RbAgTiF6 (P312)
functional: r²SCAN+D3(BJ)-ATM
remark: without LO-TO splitting
maximum zone-center phonon frequency (no LO-TO splitting): 593 cm⁻¹

ordered MgScMo0.5W0.5O4 (C2/m, #12)
functional: hybrid DFT (HSE06)
remark: not the ground state; without LO-TO splitting
maximum zone-center phonon frequency (no LO-TO splitting): 659 cm⁻¹

In2Te (Cmcm, #63), biaxial ε_∥ = -1%, (100) plane
functional: PET-OMAD-S (machine-learned potential)
remark: without LO-TO splitting
maximum zone-center phonon frequency (no LO-TO splitting): 121 cm⁻¹

Pb2TlKBr6 (R3, #146), same cell size and shape as KTlSn2Br6
functional: DFT-PBEsol
remark: without LO-TO splitting
maximum zone-center phonon frequency (no LO-TO splitting): 153 cm⁻¹

CdZn2BeTe4 (P-42m, #111)
functional: PET-OMat-S (machine-learned potential)
remark: without LO-TO splitting
maximum zone-center phonon frequency (no LO-TO splitting): 399 cm⁻¹

ordered Mg0.125Cd0.875S0.125Se0.875 (P3m1, #156)
functional: PET-MAD-S 1.6 (machine-learned potential)
remark: without LO-TO splitting
maximum zone-center phonon frequency (no LO-TO splitting): 309 cm⁻¹

Mg2GeO4 (Imma, #74)
functional: rigid-ion Morse (force field)
remark: without LO-TO splitting
maximum zone-center phonon frequency (no LO-TO splitting): 887 cm⁻¹
observed: Mg2GeO4 (Fd-3m): highest zone-centre phonon = 777 cm⁻¹ (powder, Raman)

PbGe (Imm2, #44)
functional: DFT-PBEsol
remark: without LO-TO splitting
maximum zone-center phonon frequency (no LO-TO splitting): 234 cm⁻¹

PtBa3O4 (I4/mmm, #139)
functional: BEEF-vdW
remark: without LO-TO splitting
maximum zone-center phonon frequency (no LO-TO splitting): 581 cm⁻¹

Al2GaN2P (Cm, #8), biaxial ε_∥ = +1.2%, (100) plane
functional: DFT-PBEsol
remark: without LO-TO splitting
maximum zone-center phonon frequency (no LO-TO splitting): 663 cm⁻¹

VBaN3 (Cmcm, #63), at 8 GPa
functional: DFT-PBEsol
remark: without LO-TO splitting
maximum zone-center phonon frequency (no LO-TO splitting): 1256 cm⁻¹

SrLaAgGe (F-43m)
functional: hybrid DFT (HSE06)
remark: without LO-TO splitting
maximum zone-center phonon frequency (no LO-TO splitting): 133 cm⁻¹

InTiHf3 (Imm2, #44), uniaxial strain ε = +2% along [100]
functional: DFT (r2SCAN)
remark: without LO-TO splitting
maximum zone-center phonon frequency (no LO-TO splitting): 222 cm⁻¹

1T-PtTe2, biaxial ε_∥ = -1.6%, (0001) plane
functional: rev-vdW-DF2
remark: without LO-TO splitting
maximum zone-center phonon frequency (no LO-TO splitting): 171 cm⁻¹

SnCuAg (I4/mmm, #139)
functional: DFT-PBEsol
remark: without LO-TO splitting
maximum zone-center phonon frequency (no LO-TO splitting): 182 cm⁻¹

Sr2LaRuO6 (P-1)
functional: SevenNet-l3i5+D3(BJ) (machine-learned potential)
remark: not the ground state; without LO-TO splitting
maximum zone-center phonon frequency (no LO-TO splitting): 692 cm⁻¹

CaO3 (Aea2), +1% biaxial strain in the (001) plane
functional: DFT (r2SCAN)
remark: without LO-TO splitting
maximum zone-center phonon frequency (no LO-TO splitting): 930 cm⁻¹

V2NSb (P6_3/mmc, #194)
functional: DFT-PBEsol
remark: without LO-TO splitting
maximum zone-center phonon frequency (no LO-TO splitting): 587 cm⁻¹

In2Sc2S (R-3m, #166)
functional: DFT (LDA)
remark: without LO-TO splitting
maximum zone-center phonon frequency (no LO-TO splitting): 391 cm⁻¹

Si3C (R-3m, #166)
functional: PET-OMat-S (machine-learned potential)
remark: without LO-TO splitting
maximum zone-center phonon frequency (no LO-TO splitting): 779 cm⁻¹

Ge2N2O (Cmc21), +3% uniaxial strain along [010], other dimensions held
functional: DFT-PBEsol
remark: without LO-TO splitting
maximum zone-center phonon frequency (no LO-TO splitting): 877 cm⁻¹

Sn2Ge2S2TeSe (Pm)
functional: r²SCAN+rVV10
remark: without LO-TO splitting
maximum zone-center phonon frequency (no LO-TO splitting): 271 cm⁻¹

SrLa2S2F4 (I4/mmm)
functional: HISS
remark: without LO-TO splitting
maximum zone-center phonon frequency (no LO-TO splitting): 388 cm⁻¹

ordered Al2As0.5Sb0.5Bi (P2/m, #10), at 2 GPa
functional: HSEsol
remark: without LO-TO splitting
maximum zone-center phonon frequency (no LO-TO splitting): 293 cm⁻¹